Simulation summary

compound; space group; case; method; result; measured
Fe2PtNi; Cmmm, no. 65; [001] axis strained uniaxially by -2%; DFT (PBE); "DOS near E_F (about ±0.2 eV) 0.633 states/eV per atom; Fermi-surface average of v_F 4.273 10⁵ m/s; spin polarization ratio near the Fermi energy -43.73 %; largest on-site spin moment 2.735 Bohr magnetons; ΔE vs. the undeformed cell 5.514 meV/atom; uniaxial stress (tension positive) -7.071 GPa"; -
10H-ZnS; P63mc; at 4.5 GPa; r2SCAN+D3(BJ)-ATM; volume 18.4 A^3/atom; ZnS (10-layer polytype, P63mc) at ambient pressure: volume 19.76 Å³/atom (diffraction)
ordered Mg0.2Zn0.8O; R3m, no. 160; ε_biax = +1.5% in the (0001) plane; MACE-MPA-0+D3(BJ) (machine-learned potential); volume 12.3 A^3/atom; -
zinc-blende CuCl; F-43m; -1.5% biaxial strain in the (110) plane; CHGNet 0.3.0+D3(BJ) (machine-learned potential); volume 18.6 A^3/atom; unstrained CuCl (F-43m): volume 19.90 Å³/atom (diffraction)